First-principles data

Within LDA, AlFe2Ti (space group P4/mmm, no. 123) (remark: doubtful: the average over energy may be far from the value at the Fermi level itself, and can even change the other way) is found to have a spin polarisation in the vicinity of the Fermi level of -30.60 %.

Within HSE06, Ir3Ca5S6O6 (space group P-62m, no. 189) is found to have a spin polarisation in the vicinity of the Fermi level of -35.04 % and a maximum local spin moment of 0.524 Bohr magnetons.

Within PBEsol, In3Ho (space group Pm-3m, no. 221) is found to have a spin polarisation in the vicinity of the Fermi level of -73.75 % and a maximum local spin moment of 3.598 Bohr magnetons. In experiments on it, the ordered moment is 9 μB (for Ho, ground-state magnetic structure).

Within r2SCAN, a (1 0 1)-oriented Fe2V3 surface (space group P4/mmm, no. 123) (11.2 Å slab) (remark: doubtful: two programs disagree under PBEsol) is found to have a spin polarisation in the vicinity of the Fermi level of 4.98 %.

Within LDA, VMoSn3Te10 (space group Cm) (remark: doubtful: the smearing may have much effect on the result) is found to have a spin polarisation in the vicinity of the Fermi level of 5.92 % and a maximum local spin moment of 0.551 Bohr magnetons.

a (1 1 0)-oriented Zn2PtCo surface (space group Fm-3m, no. 225) (6.2 Å slab) was studied in PBEsol (remark: doubtful), where its spin polarisation in the vicinity of the Fermi level equals -62.59 %.

Within PBEsol, a substitutional Sm impurity at the Ce site in Ni4MnCe (space group F-43m, no. 216) (1 out of 4) (remark: doubtful: the run may have ended in a false, metastable or unconverged electronic or spin state) is found to have a spin polarisation in the vicinity of the Fermi level of -2.49 % and a total spin magnetic moment of the cell of 25.29 Bohr magnetons.

A (101) film of Mn3N2 (about 11 Å thick, with Cd for the outermost Mn) was studied in PBEsol, where its spin polarisation in the vicinity of the Fermi level equals -28.48 % and its maximum local spin moment equals 2.415 Bohr magnetons.

A neutral Mo-on-S antisite (site 6 of 7) in TiMo3S7Te (space group P3m1) (36-atom cell) was studied in LDA (remark: doubtful: the smearing may have much effect on the result), where its spin polarisation in the vicinity of the Fermi level equals 14.71 %, its total spin magnetic moment of the cell equals 1.816 Bohr magnetons and its maximum local spin moment equals 1.685 Bohr magnetons.

Within r2SCAN, a substitutional S impurity at the O site (site 3 of 4) in MoTiV2O8 (space group Cmm2, no. 35) (1 out of 16) (remark: doubtful) is found to have a spin polarisation in the vicinity of the Fermi level of 69.28 % and a total spin magnetic moment of the cell of 6.074 Bohr magnetons.

Within HSE06, a substitutional In impurity at the vanadium site (site 3 of 3) in pentavanadium octasulfide (space group C2/m, no. 12) (1 out of 10) is found to have a spin polarisation in the vicinity of the Fermi level of 98.92 %, a total spin magnetic moment of the cell of 16 Bohr magnetons and a maximum local spin moment of 1.905 Bohr magnetons.

Within r2SCAN, a neutral Y-site vacancy in Ni9Zr2Y (space group P4/mmm, no. 123) (48-atom supercell) is found to have a spin polarisation in the vicinity of the Fermi level of -28.44 %, a total spin magnetic moment of the cell of 2.481 Bohr magnetons and a maximum local spin moment of 0.307 Bohr magnetons.

A substitutional Zn impurity at the Au site in AuNiPd2 (space group P4/mmm, no. 123) (1 out of 8) was studied in r2SCAN (remark: doubtful: the average over energy may be far from the value at the Fermi level itself, and can even change the other way), where its spin polarisation in the vicinity of the Fermi level equals -60.32 %.

Within HSE06, a (1 0 0)-oriented RuMnCaSi2 surface (space group I-4m2, no. 119) (6.0 Å slab) (remark: doubtful) is found to have a spin polarisation in the vicinity of the Fermi level of -5.99 %.

Ir2ErSi2 (space group I4/mmm, no. 139) was studied in HSE12s, where its spin polarisation in the vicinity of the Fermi level equals 2.21 % and its maximum local spin moment equals 3.030 Bohr magnetons. As measured, it has an ordered moment of 8.76 μB (for Er, neutron diffraction and Mössbauer study).

Al2Co3Ti5 (space group P4/mmm, no. 123) was studied in PBEsol, where its spin polarisation in the vicinity of the Fermi level equals 14.57 % and its maximum local spin moment equals 0.538 Bohr magnetons.

The (100) surface of CoPtNi2 (space group I-4m2) (3.6 Å film) was studied in r2SCAN, where its spin polarisation in the vicinity of the Fermi level equals -66.34 % and its maximum local spin moment equals 2.206 Bohr magnetons.

Mo substituting for V (site 1 of 2) in TiTaV2O6 (space group R3) (1 in 8) was studied in r²SCAN+rVV10, where its spin polarisation in the vicinity of the Fermi level equals -23.57 %, its total spin magnetic moment of the cell equals 19 Bohr magnetons and its maximum local spin moment equals 2.147 Bohr magnetons.

Within PBEsol, a (1 1 0)-oriented CdDy surface (space group Pm-3m, no. 221) (10.5 Å slab) is found to have a spin polarisation in the vicinity of the Fermi level of -82.44 % and a maximum local spin moment of 4.594 Bohr magnetons.

V substituting for Pd in PdAl (space group P213) (3.12% V) was studied in HSE12s, where its spin polarisation in the vicinity of the Fermi level equals 3.41 %, its total spin magnetic moment of the cell equals 3.337 Bohr magnetons and its maximum local spin moment equals 2.650 Bohr magnetons.

Within PBEsol, Nb substituting for Fe in Co2FeSi (space group Fm-3m) (1 in 8) (remark: doubtful) is found to have a spin polarisation in the vicinity of the Fermi level of -58.61 %.

a (1 0 1)-oriented GaCo4Sc5 surface (space group P4/mmm, no. 123) (9.2 Å slab) was studied in PBEsol (remark: doubtful), where its spin polarisation in the vicinity of the Fermi level equals 14.18 %.

Within PBEsol, a neutral Mn-on-As antisite in MnCsAs (space group P4/nmm, no. 129) (24-atom supercell) is found to have a spin polarisation in the vicinity of the Fermi level of 2.89 %, a total spin magnetic moment of the cell of 5.274 Bohr magnetons and a maximum local spin moment of 3.468 Bohr magnetons.

Ru2SrNaO6 (space group Pmc21, no. 26) was studied in PBEsol (remark: doubtful), where its spin polarisation in the vicinity of the Fermi level equals 9.12 %.